Within DFT-r2SCAN, TiCo2P2 in P-3m1 is found to have a formation energy of -0.83 eV/atom.

Within DFT-r2SCAN, Lu2Sc2S3O4 in Amm2 is found to have a formation energy of -3.07 eV/atom.

LaHfPd2 in P4/mmm was studied in DFT-PBEsol, where its lowest optical phonon at the zone centre (negative if imaginary) equals 59.59 cm⁻¹.

Within rVV10, tetradymite-type Bi2Te2Se in R-3m (+5.4% shear deformation between [11-20] and [1-100]) (remark: without LO-TO splitting) is found to have a highest zone-center phonon of 142 cm-1. When unstrained Bi2Te2Se (R-3m) is measured, the highest zone-centre phonon is 154.7 cm⁻¹ (4 K, Raman scattering).

CoMn2Ni in P4/mmm (in the CoPt2Ni lattice) was studied in HISS, where its density of states within about 0.2 eV of the Fermi level equals 0.282 states/eV per atom, its spin polarisation near the Fermi level equals -26.14 % and its largest spin moment on one atom equals 4.202 μB.

BeHgSi2P4 in I-4 was studied in mBJ, where its calculated smallest direct gap equals 2.099 eV.

Within DFT-r2SCAN, HfCoGe2 in P4/nmm is found to have a density of states within about 0.2 eV of the Fermi level of 0.429 states/eV per atom.

Within r2SCAN-L, cubic BaFeO3 in Pm-3m (+2.4% biaxial strain in the (111) plane) is found to have a density of states within about 0.2 eV of the Fermi level of 0.227 states/eV per atom, a spin polarisation near the Fermi level of 0.77 %, a largest spin moment on one atom of 3.100 μB, an energy relative to the unstrained cell of 13.00 meV/atom and a mean in-plane stress, positive in tension of 7.169 GPa.

Ba2ZnCd3Ge4 in C222 was studied in PET-MAD-S 1.6 (machine-learned potential), where its bulk modulus equals 49 GPa.

Within PET-OMat-S+D3(BJ) (machine-learned potential), Mg2CdHg4S7 in R3m (remark: without LO-TO splitting) is found to have a highest zone-center phonon of 365 cm-1.

Within DFT-HSE06, CsRb2Br3 in P-3m1 (remark: without LO-TO splitting) is found to have a highest zone-center phonon of 103 cm-1.

Within DFT-PBEsol, Y3Co2Ga in P4/mmm ((001) biaxial strain, ε = -1.5%) is found to have a lowest optical phonon at the zone centre (negative if imaginary) of 68.83 cm⁻¹.